{"compound": "TaMoRu₂Ni₂Si₆", "space_group": "No. 8", "system": "+2% uniaxial strain along [001]", "method": "GGA-PBEsol", "volume [Å³ per atom]": 15}
{"compound": "NaAgI₆", "space_group": "No. 2", "method": "r2SCAN+SOC", "volume [Å³ per atom]": 45}
{"compound": "InTeBr", "space_group": "No. 12", "observed": "InTeBr (P21/c): volume = 34.31 Å³/atom (diffraction)", "method": "rev-vdW-DF2", "volume [Å³ per atom]": 32}
{"compound": "BaSb₄O₆", "space_group": "No. 123", "method": "MACE-MPA-0 (machine-learned potential)", "volume [Å³ per atom]": 17}
{"compound": "ZrFe2Sn", "space_group": "Fm-3m", "method": "GGA-PBEsol", "volume [Å³ per atom]": 15}
{"compound": "Sr₂PdO₃", "space_group": "No. 71", "observed": "volume = 15.10 Å³/atom (diffraction)", "method": "MACE-MPA-0 (machine-learned potential)", "volume [Å³ per atom]": 16}
{"compound": "Mg4Co8Al3Si", "space_group": "Pm-3m", "method": "r²SCAN", "volume [Å³ per atom]": 12}
{"compound": "As₄S₃", "space_group": "No. 166", "observed": "As4S3 (Pnma): volume = 26.08 Å³/atom (diffraction)", "method": "rev-vdW-DF2", "remark": "doubtful: it relaxed to a cell whose proportions differ from the given one's by over 8%", "volume [Å³ per atom]": 21}
{"compound": "RhSb₂", "space_group": "No. 14", "system": "-1.2% uniaxial strain along [100]", "observed": "unstrained RhSb2 (P21/c): volume = 21.58 Å³/atom (diffraction)", "method": "GGA-PBEsol", "volume [Å³ per atom]": 22}
{"compound": "Rh₂Li₃", "space_group": "No. 166", "system": "at 4 GPa", "method": "r²SCAN", "volume [Å³ per atom]": 14}
{"compound": "La2YBiTe2", "space_group": "Imm2", "system": "-1.2% uniaxial strain along [001]", "method": "r²SCAN", "volume [Å³ per atom]": 33}
{"compound": "TiPd₂", "space_group": "No. 139", "system": "at 5 GPa", "method": "r²SCAN", "volume [Å³ per atom]": 15}
{"compound": "C3H6MoN2O6", "space_group": "P21/m", "observed": "volume = 10.82 Å³/atom (173 K, diffraction)", "method": "rVV10", "volume [Å³ per atom]": 11}
{"compound": "Ba₂Ru₂AsPF₂", "space_group": "No. 74", "method": "r²SCAN", "volume [Å³ per atom]": 20}
{"compound": "TaPd", "space_group": "No. 129", "system": "-1% uniaxial strain along [100]", "method": "r²SCAN", "volume [Å³ per atom]": 16}
{"compound": "BaMgIn₃", "space_group": "No. 119", "system": "at 3 GPa", "method": "PET-OMAD-S (machine-learned potential)", "volume [Å³ per atom]": 27}
{"compound": "Sc₂NbAs₃", "space_group": "No. 139", "method": "PET-OMat-S (machine-learned potential)", "volume [Å³ per atom]": 20}
{"compound": "BaY₂Se₃", "space_group": "No. 164", "system": "P3m1 order with 33% unlike pairs", "method": "SevenNet-0 (machine-learned potential)", "volume [Å³ per atom]": 28}
{"compound": "C₄H₈N₁₀S₈", "space_group": "No. 2", "method": "PET-MAD-S 1.6+D3(BJ) (machine-learned potential)", "volume [Å³ per atom]": 14}
{"compound": "IrAu₇", "space_group": "No. 225", "method": "vdW-DF2", "volume [Å³ per atom]": 20}
{"compound": "ScPt₅In₂", "space_group": "No. 139", "method": "PET-OMat-S (machine-learned potential)", "volume [Å³ per atom]": 17}
{"compound": "Mn2Al", "space_group": "I4/mmm", "system": "-1% biaxial strain in the (110) plane", "method": "optPBE-vdW", "volume [Å³ per atom]": 11}
{"compound": "Y₂C₃", "space_group": "No. 220", "method": "PET-OMat-S (machine-learned potential)", "volume [Å³ per atom]": 14}
{"compound": "Ba₂Mg₂Sb₃", "space_group": "No. 12", "system": "+0.5% uniaxial strain along [001]", "method": "GGA-PBEsol", "volume [Å³ per atom]": 33}